Calculations on Al2Co2Ti (I4/mmm, no. 139) with SCAN+rVV10 (remark: doubtful: it relaxed to a cell whose proportions differ from the given one's by over 8%) yield an average volume per atom of 13.4 Å^3/atom.
Calculations on hexagonal tantalum disilicide with PET-MAD-S 1.6 (machine-learned potential) yield an average volume per atom of 14.2 Å^3/atom. In experiments on it, the volume is 14.47 Å³/atom (diffraction).
With HSE06, we obtain for RuHfSc4 (P4/mmm, no. 123) an average volume per atom of 22.1 Å^3/atom.
With r2SCAN+rVV10, we obtain for YHS2 (Pmn21, no. 31) an average volume per atom of 21.4 Å^3/atom.
Calculations on Al3Ag (Pmmm, no. 47) with HSE06 yield an average volume per atom of 16.7 Å^3/atom.
With PBEsol, we obtain for AlCu2Ta (Fm-3m, no. 225) an average volume per atom of 13.7 Å^3/atom.
Calculations on PdTa5 (Cmmm, no. 65) with r2SCAN yield an average volume per atom of 17.4 Å^3/atom.
With optPBE-vdW, we obtain for ordered In0.5Al0.5P (R3m, no. 160) an average volume per atom of 23.7 Å^3/atom.
Calculations on LaAu2Ag2 (I4/mmm) with WC yield an average volume per atom of 21.6 Å^3/atom.
Calculations on Ni2Co3 (I4/mmm) with PET-OMat-S (machine-learned potential) yield an average volume per atom of 11.0 Å^3/atom.
With r2SCAN, we obtain for PbSnSSe (R3m) an average volume per atom of 27.1 Å^3/atom.
With r2SCAN, we obtain for MgCd2HgTe4 (P-42m) (at 2 GPa) an average volume per atom of 33.4 Å^3/atom.
Calculations on IrCoSc8 (P-1, no. 2) with HSE06 yield an average volume per atom of 21.4 Å^3/atom.
With r2SCAN, we obtain for NiAs-type magnesium selenide (P63/mmc, no. 194) an average volume per atom of 20.5 Å^3/atom.
Calculations on CoFeNbSi (F-43m, no. 216) with BEEF-vdW yield an average volume per atom of 12.7 Å^3/atom.
Calculations on VWSe3Te (P3m1) with LDA yield an average volume per atom of 20.3 Å^3/atom.
With r2SCAN, we obtain for FeV3Nb2 (R-3m, no. 166) (-1.5% (0001) biaxial strain) an average volume per atom of 14.3 Å^3/atom.
Calculations on NiRuSrO6 (P312, no. 149) with r2SCAN yield an average volume per atom of 12.9 Å^3/atom.
Calculations on Ga2O3 (Pbcn) with r2SCAN+rVV10 yield an average volume per atom of 9.3 Å^3/atom. When Ga2O3 (C2/m) is measured, the volume is 10.44 Å³/atom (273 K, diffraction).
With PBEsol, we obtain for ordered Mg0.5Zn0.5SiSb1.5P0.5 (P1, no. 1) an average volume per atom of 25.9 Å^3/atom.
Calculations on beta-HgS (F-43m) with PET-OMat-S (machine-learned potential) yield an average volume per atom of 27.0 Å^3/atom. In experiments on it, the volume is 25.05 Å³/atom (diffraction).
Calculations on Cd7S2Se3Te2 (R3m) with PET-OMAD-S (machine-learned potential) yield an average volume per atom of 28.8 Å^3/atom.
With PBEsol, we obtain for 8H-carborundum (+1% (0001) biaxial strain) an average volume per atom of 10.5 Å^3/atom. Experiment gives unstrained SiC (8-layer polytype, P63mc) a volume of 10.34 Å³/atom (diffraction).
With r2SCAN, we obtain for ordered Ca2NCl0.5I0.5 (P-6m2, no. 187) (at a pressure of 8 GPa) an average volume per atom of 18.7 Å^3/atom.
Calculations on ordered In0.75Ga0.25Te0.25S0.75 (Pm, no. 6) with LDA (remark: doubtful: it relaxed to a cell whose proportions differ from the given one's by over 8%) yield an average volume per atom of 23.6 Å^3/atom.
With LDA, we obtain for Rb2GeF4Br2 (I4/mmm, no. 139) an average volume per atom of 22.5 Å^3/atom.
Calculations on AgScSe2 (R-3m) with SCAN+rVV10 yield an average volume per atom of 25.9 Å^3/atom.
With r2SCAN, we obtain for Zn2MnBa2As2O2 (I4/mmm, no. 139) (-1% (001) biaxial strain) an average volume per atom of 19.1 Å^3/atom.
With Stillinger-Weber (force field), we obtain for ordered Cd0.25Zn0.75S0.75Te0.25 (Cm, no. 8) (+3% strain applied along the [100] axis) an average volume per atom of 23.4 Å^3/atom.
Calculations on MgHfCuZn (F-43m) with PBEsol yield an average volume per atom of 16.1 Å^3/atom.
With MACE-MPA-0 (machine-learned potential), we obtain for AlCuRuIr (F-43m, no. 216) an average volume per atom of 13.4 Å^3/atom.
Calculations on Al3AgP2Te2 (P-4m2, no. 115) with PBEsol yield an average volume per atom of 24.8 Å^3/atom.